ordered Ga₀.₅Al₀.₅As [P3m1, trigonal] by HSE06 => calculated E_g 1.58 eV
BaSrTi₂O₆ [Amm2, orthorhombic] by rigid-ion Morse (force field) (remark: doubtful) => mean atomic volume 12.4 Å3/atom
Ge2SSe [Pmn21] by r2SCAN => electron effective mass m* 0.28 m0
La₂RuAlO₆ [I4/m, tetragonal], ε_biax = +0.5% in the (001) plane by PBEsol => magnetic moment per atom 0.10 μ_B/atom
Hf3SnO8 [C2/c] by SevenNet-l3i5 (machine-learned potential) => E_f -2.99 eV atom⁻¹
Ti₄PtNi₃Si₄ [Pm, monoclinic] by MACE-MPA-0 (machine-learned potential) => E_f -0.89 eV atom⁻¹
InS, 2D slab by PBEsol (remark: without LO-TO splitting) => top zone-centre optical mode 291 cm-1
TiO₂ [P4₂/nmc, tetragonal] by GW (G₀W₀@LDA) => calculated minimum direct band gap 3.918 eV [measured: TiO2 (anatase, I41/amd): smallest direct gap 3.5 eV]
CsAu₃S₂ [P3̄m1, trigonal] by MACE-MPA-0 (machine-learned potential) => mean atomic volume 33.9 Å3/atom [measured: volume 28.11 Å³/atom (diffraction)]
NaSbTe₂ [R3̄m, rhombohedral] by r2SCAN (remark: doubtful: it includes the strain energy of another functional's geometry) => E_f -0.53 eV atom⁻¹
wurtzite GaAs [P63mc], +3.6% uniaxial strain along [0001], other dimensions held by PBEsol (remark: without LO-TO splitting) => top zone-centre optical mode 256 cm-1 [measured: GaAs (P63mc): highest zone-centre phonon 267 cm⁻¹ (nanostructure, Raman scattering at room temperature)]
Y₂ScInN₄ [R3m, rhombohedral] by SevenNet-0+D3(BJ) (machine-learned potential) => lowest optical-branch frequency at the BZ center (negative for an imaginary mode) 90.28 cm-1